Crystal	Space group	Functional	Remark	Cell volume per atom [Å^3/atom]	experiment
Ni₇PdFe₄	P-1, No. 2	EAM (force field)	-	11.5	-
PuS	Fm-3m, No. 225	rVV10	-	23.0	volume 21.21 Å³/atom (diffraction)
Ga2Al2NP3	Cm	PET-OMAD-S+D3(BJ) (machine-learned potential)	-	16.9	-
thortveitite (Sc2Si2O7)	C2/m	HSE06	-	11.5	volume 11.47 Å³/atom (diffraction)
AlAuV₄B₂	Amm2, No. 38	HSE06	-	12.4	-
Mn4CuO8	C2/m	PBEsol	-	10.6	-
PdScP	P-62m, No. 189	r2SCAN	-	15.8	-
V₂BaF₁₂	P1, No. 1	PET-MAD-S 1.6+D3(BJ) (machine-learned potential)	-	14.2	-
Cs2RuF2I3Br	Fmm2	SevenNet-0 (machine-learned potential)	doubtful: it relaxed to a cell whose proportions differ from the given one's by over 8%	37.4	-
hexagonal SnNi₃	-	r2SCAN	-	12.6	volume 12.89 Å³/atom (diffraction)
Al₃GaIn₃N₇	Cm, No. 8	PET-MAD-S 1.6 (machine-learned potential)	-	12.6	-
Au₂SbF₈	C2/m, No. 12	rev-vdW-DF2	-	15.5	-
Zr₆GeSb₂	P-62m, No. 189	PBEsol	-	21.3	-
Co₃Rh	P4/mmm, No. 123	PBEsol	-	11.3	-
Bi₂RhCa	P4/nmm, No. 129	r2SCAN	-	25.7	-
Sn₃SiGe	Imma, No. 74	SOGGA	-	28.6	-